Simulation summary

Ta in Fm-3m was studied in r2SCAN, where its density of states within about 0.2 eV of the Fermi level equals 1.105 states/eV per atom and its mean Fermi velocity equals 5.826 10⁵ m/s.
Within optB88-vdW, Hf2Ti2CN3 in #166 is found to have a density of states within about 0.2 eV of the Fermi level of 0.319 states/eV per atom.
Within PBE, La2NiTiO6 in #123 is found to have a density of states within about 0.2 eV of the Fermi level of 0.179 states/eV per atom, a spin polarisation near the Fermi level of 6.78 % and a largest spin moment on one atom of 0.372 μB. Experimentally, La2NiTiO6 (P21/c) has an ordered moment of 2.05 μB (for Ni, 1.5 K, neutron powder diffraction).
Within PBE, D022 niobium trialuminide in #139 is found to have a density of states within about 0.2 eV of the Fermi level of 0.132 states/eV per atom.
Within LDA, SrZn2Ge2 in #139 (pressurized to 1 GPa) is found to have a density of states within about 0.2 eV of the Fermi level of 0.232 states/eV per atom.
Within PBEsol, AuNiO2 in P63/mmc is found to have a density of states within about 0.2 eV of the Fermi level of 0.540 states/eV per atom, a spin polarisation near the Fermi level of 59.19 % and a largest spin moment on one atom of 0.647 μB.
VTa2NbN4 in #156 (pressurized to 4.5 GPa) was studied in r2SCAN, where its density of states within about 0.2 eV of the Fermi level equals 0.306 states/eV per atom.
Within PBE+D3(BJ), alpha-tin ((001) in-plane biaxial strain of -1%) is found to have a density of states within about 0.2 eV of the Fermi level of 0.061 states/eV per atom, an energy relative to the unstrained cell of 1.272 meV/atom and a mean in-plane stress, positive in tension of -0.587 GPa.